First-principles data

- copper cadmium tin oxide Cu2CdSnO4 (I4mm): MS2 electronic density of states near the Fermi level (within about 0.2 eV) 0.378 states/eV per atom
- intermetallic AlAg (P4/nmm): RPBE electronic density of states near the Fermi level (within about 0.2 eV) 0.280 states/eV per atom, Fermi-surface average of v_F 9.806 10⁵ m/s
- Ti3MoCN3 (Amm2), under biaxial strain of -2% in the (001) plane: LDA electronic density of states near the Fermi level (within about 0.2 eV) 0.318 states/eV per atom
- InB2Sb3 (P3m1): GGA-PBE electronic density of states near the Fermi level (within about 0.2 eV) 0.367 states/eV per atom
- RuMoCN (P-6m2), at 2 GPa: r²SCAN electronic density of states near the Fermi level (within about 0.2 eV) 0.671 states/eV per atom
- zirconium vanadium silicide ZrVSi (P4/nmm), sheared by +1.5% between the [001] and [100] axes: LDA electronic density of states near the Fermi level (within about 0.2 eV) 0.486 states/eV per atom, ΔE vs. the undeformed cell 1.201 meV/atom, shear stress 1.645 GPa
- TaNbC2 (P-6m2): RPBE electronic density of states near the Fermi level (within about 0.2 eV) 0.811 states/eV per atom, Fermi-surface average of v_F 3.551 10⁵ m/s
- sodium arsenide NaAs (P4/mmm): revPBE electronic density of states near the Fermi level (within about 0.2 eV) 0.380 states/eV per atom, Fermi-surface average of v_F 9.518 10⁵ m/s
- intermetallic Co3Fe (Pm-3m): LDA electronic density of states near the Fermi level (within about 0.2 eV) 1.304 states/eV per atom, Fermi-surface average of v_F 2.822 10⁵ m/s, degree of spin polarisation around E_F -46.61 %, maximum local spin moment 2.483 Bohr magnetons
- K3Bi2 (C2/c): r²SCAN (remark: doubtful) electronic density of states near the Fermi level (within about 0.2 eV) 0.731 states/eV per atom
- Al2Cu (P-3m1), +2% biaxial strain in the (0001) plane: LDA electronic density of states near the Fermi level (within about 0.2 eV) 0.230 states/eV per atom, direction-averaged in-plane stress σ_ip (positive for tension) 3.254 GPa
- TaTi3Si2Ge2 (Pmmm), -3% biaxial strain in the (100) plane: GGA-PBEsol (remark: doubtful: the average over energy may be far from the value at the Fermi level itself, and can even change the other way) electronic density of states near the Fermi level (within about 0.2 eV) 0.600 states/eV per atom
- rhombohedral bismuth ferrite, +1.6% uniaxial strain parallel to [0001]: PW91 (remark: not the ground state) electronic density of states near the Fermi level (within about 0.2 eV) 0.640 states/eV per atom, degree of spin polarisation around E_F -57.20 %, maximum local spin moment 3.243 Bohr magnetons [expt.: BiFeO3 (R3c): ordered moment = 3.9 μB (for Fe, give or take 0.2, including the spin that spreads onto neighbouring oxygen, at 5 K, by inelastic neutron scattering, on a single crystal)]
- TaSiAs (P4/nmm): GGA-PBE electronic density of states near the Fermi level (within about 0.2 eV) 0.259 states/eV per atom
- rock-salt TaC (Fm-3m): GGA-PBEsol electronic density of states near the Fermi level (within about 0.2 eV) 0.313 states/eV per atom, Fermi-surface average of v_F 9.610 10⁵ m/s, G_VRH 231.0 GPa, Hill Young's modulus E_H 567.0 GPa, elastic stiffness coefficient c11 781.8 GPa, elastic stiffness coefficient c12 128.6 GPa [expt.: shear modulus = 220 GPa (B1, 300 K), Young's modulus = 560 GPa, C11 = 595 GPa (B1, single crystal, ultrasonics), C12 = 150 GPa (B1, single crystal, neutron data)]
- D019 Fe3Sn, moments aligned ferromagnetically: LAK electronic density of states near the Fermi level (within about 0.2 eV) 0.452 states/eV per atom, degree of spin polarisation around E_F -32.99 %, maximum local spin moment 2.830 Bohr magnetons [expt.: Fe3Sn (P63/mmc): ordered moment = 2.27 μB (single crystal, for Fe, 2 K, SQUID saturation magnetisation per Fe)]